Calculated properties

| Formula | Space group | System | Theory | Remark | Result | experiment |
|---|---|---|---|---|---|---|
| SSeSi | No. 156 | - | HSE03 | - | theoretical VBM–CBM gap 1.2 eV | - |
| AgLi3 | No. 225 | - | LAK | - | N(E) within ~0.4 eV of EF 0.338 states/eV per atom | - |
| TaNbCN | P3m1 | (11-20) surface, 7.5 Å film | LDA | - | work function 3.9 eV | - |
| Mg2S3TeZn2 | No. 38 | - | PBE | - | crystallographic density Dx 3.493 g/cm3; mean nearest-neighbour (NN) spacing 2.447 Å; lattice parameter a 4.051 Å; lattice parameter b 8.189 Å; unit-cell edge length c 11.56 Å; mean Zn–neighbor distance (4 nearest neighbors) 2.460 Å | - |
| hexagonal perovskite Ba3NaO9Ru2 | - | point defect La_{Ba} (site 1 of 2), site fraction 1/6 | LDA | not the ground state; doubtful | theoretical widest gap in the density of states around EF 0.392 eV | - |
| Cl2HgO2Ti | - | sheet | HSE06 | - | theoretical VBM–CBM gap 3.2 eV | - |
| Ca2AuAs | Immm | Na substituting for Ca, under -3% of biaxial strain in the (110) plane (on the ordered crystal's own axes), 12.5% Na | PBEsol | - | lattice parameter a 4.904 Å; lattice parameter b 5.138 Å; unit-cell edge length c 6.936 Å; ⟨d⟩ from the doped site to its 14 NNs 3.266 Å; change in average atomic volume -0.301 % | - |
| (100)-oriented SSe2Zn3 surface | No. 36 | thickness t = 11.7 Å | revPBE | - | valence band maximum below the vacuum level 5.8 eV | - |
| (11-20)-oriented CdMgTe2 surface | No. 156 | thickness t = 7.0 Å | HSE06@PBE | - | theoretical VBM–CBM gap 2.8 eV | - |
| CaMg2O8P2 | No. 160 | - | PBEsol | - | crystallographic density Dx 3.439 g/cm3; mean nearest-neighbour (NN) spacing 1.668 Å; lattice parameter a 5.199 Å; unit-cell edge length c 17.24 Å; mean Ca–neighbor distance (6 nearest neighbors) 2.391 Å; mean Mg–neighbor distance (6 nearest neighbors) 2.310 Å | - |
| WSSe | Cm | sheet, 1 layer | LDA | - | theoretical VBM–CBM gap 1.9 eV | WSSe (P3m1): optical gap 1.89 eV (film, 1 layer, 4 K, reflectance contrast and photoluminescence) |
| NbSi4TaTi2 | No. 47 | neutral point defect Nb_{Si} (site 2 of 2), supercell of 32 atoms | SCAN | - | N(E) within ~0.4 eV of EF 0.527 states/eV per atom | - |